First-principles data

compound, symmetry, method, result, observed
Ni2TiSn, P4/mmm, r²SCAN, cell volume per atom 14.5 Å³/atom, Ni2TiSn (Fm-3m): volume 14.11 Å³/atom (diffraction)
Y3InSe5, #11, r²SCAN+rVV10, net magnetization 0.00 μ_B/atom, -
HfV2MoO10, #7, r²SCAN+rVV10, net magnetization 0.00 μ_B/atom, -
CrSiTeO8, C2221, r²SCANh, cell volume per atom 15.9 Å³/atom, -